Calculated properties

A15 Nb3Al
functional: DFT-PBE
remark: doubtful: it includes the strain energy of another functional's geometry
E_form: -0.18 eV/atom
experiment: formation enthalpy = -77 kJ/mol (powder, 298 K, Knudsen effusion vapour pressure)

cubic InPb (Pm-3m)
functional: DFT-r2SCAN
N(E) within ~0.2 eV of EF: 0.492 states/eV per atom
mean Fermi velocity ⟨vF⟩: 13.37 10⁵ m/s